1. RuRhAl [I4mm]: LAK calculated bandgap 0.00 eV
2. InGaAlSb₃ [Cm]: PBE0@PBE calculated bandgap 1.59 eV
3. perovskite KCoF3 [Pm-3m]: PBEsol (remark: not the ground state) heat of formation -2.16 eV atom⁻¹
4. Mg4ZrSnO8 [P2/m], +4.5% biaxial strain in the (001) plane, other dimensions held: r2SCAN hole effective mass (harmonic mean over directions) 2.153 m_0, strain energy 42.04 meV atom⁻¹, mean biaxial stress (tension positive) 11.83 GPa
5. Ca₂NiAlO₅ [Ima2]: PBE+U atomic volume 12.0 A^3/atom
6. H₄MgZnO₄ [C2/m], -0.75% [010] uniaxial strain: HSE06@PBE calculated smallest direct gap 5.367 eV
7. CaPbS₂ [P4/mmm]: HSE06@PBE calculated smallest direct gap 1.169 eV
8. Nb2MnFe [P4/mmm]: vdW-DF-C09 (remark: doubtful: it includes the strain energy of another functional's geometry) heat of formation -0.10 eV atom⁻¹
9. L12 FePd₃: MACE-MPA-0 (machine-learned potential) atomic volume 14.8 A^3/atom
10. Sb₂SSeI₂, ultrathin sheet, biaxial in-plane strain ε = -1.5%: r2SCAN+D3(BJ) ionization potential 6.28 eV
11. TaSi [Cmmm]: PBE atomic volume 15.9 A^3/atom
12. LiWRu₂ [Fm3̄m]: r2SCAN B_0 235 GPa
13. wurtzite zinc oxide [P6₃mc]: PBEsol+D3 B_0 169 GPa [observed: bulk modulus = 143 GPa]
14. rubidium tetrafluoroaluminate [Pmmn]: PW91 (remark: doubtful: it includes the strain energy of another functional's geometry) heat of formation -3.39 eV atom⁻¹
15. Co₂FeSi [Fm3̄m]: RPBE ⟨v_F⟩ 3.384 10⁵ m/s, maximum site-projected spin moment 2.865 Bohr magnetons [observed: ordered moment = 2.6 μB (L2_1 full Heusler, for Fe, 300 K, XMCD at L2)]
16. GeSi3O8 [Pmmm], +2.25% shear strain between [001] and [100]: PBE strain energy 2.434 meV atom⁻¹, σ_shear 4.078 GPa